Bi$_{6}$TeO$_{12}$ in R$\bar{3}$, at 300 kelvin | r2SCAN+rVV10 | frequency below which heat is carried (50%) 38 cm-1 | frequency below which heat is carried (90%) 120 cm-1
Ir$_{2}$GaAl in P4/mmm | PBEsol+SOC | electron phonon coupling lambda 0.19 | three lowest branches share of lambda 71 % | superconducting temperature 0.00 K | superconducting temperature anisotropic 0.00 K | Sommerfeld coefficient with phonon enhancement 2.8 mJ/(K² mol of formula units) | states of both spins at Fermi level 0.25 per eV per atom
sodium aluminum carbonate hydroxide (NaAl(CO$_{3}$)(OH)$_{2}$) in Imma | r²SCAN | powder d 0.00 pm/V | largest d with pump and harmonic polarised alike 0.00 pm/V
Ti$_{2}$Ag in I4/mmm | r²SCAN | phonon energy below which half of the resistivity at 77 K lies 11 meV
potassium hexachloromolybdate(IV) (K$_{2}$MoCl$_{6}$) in C2/m | r2SCAN+U+rVV10 and HSE06 (remark: has imaginary modes) | highest polar longitudinal frequency 370 cm-1
Al2TeSe4 in I4/m | r2SCAN+rVV10 | nearest neighbours (Al–Se) 2.41 Å | nearest neighbours (Te–Se) 2.83 Å
Cr$_{4}$AlB$_{6}$ in Cmmm | r²SCAN | mean phonon frequency (Cr) 283 cm-1 | mean phonon frequency (Al) 313 cm-1 | mean phonon frequency (B) 656 cm-1
thortveitite (scandium pyrosilicate) | r²SCAN | thermal expansion at 300 K (a) 3.3 ppm/K | thermal expansion at 300 K (b) 3.9 ppm/K | thermal expansion at 300 K (c) 1.4 ppm/K; vs lab value: linear thermal expansion coefficient 5.4 10⁻⁶/K (polycrystal, 295 to 1523 K, dilatometry up to 1250 °C)
Cd$_{3}$BeO$_{4}$ in Pmn2$_{1}$ | HSE | electronic permittivity 4.27 | refractive index 2.07 | birefringence 0.015 | reflectance below the gap 0.121 | electronic polarisability 13.1 Å³ per formula unit
anti-bixbyite trimagnesium diphosphide | r²SCAN | rms displacement along one axis at 298 K (Mg) 0.100 Å | rms displacement along one axis at 298 K (P) 0.089 Å
Zn$_{2}$AsPO$_{7}$ in Cm | r²SCAN (remark: signs depend on the cell's orientation) | second-harmonic coefficient (d33) -1.17 pm/V | second-harmonic coefficient (d31) 1.16 pm/V | second-harmonic coefficient (d13) -0.52 pm/V | second-harmonic coefficient (d11) 0.38 pm/V | second-harmonic coefficient (d12) 0.13 pm/V | second-harmonic coefficient (d32) -0.10 pm/V
Ba$_{4}$As$_{2}$O in I4mm | r2SCAN+rVV10 | spontaneous polarisation 9.5 μC/cm² | switching barrier upper bound 3.1 meV/atom | polar well depth upper bound 3.1 meV/atom | ideal switching field upper bound 2.4 MV/cm | non-polar reference's energy above the crystal 3.1 meV/atom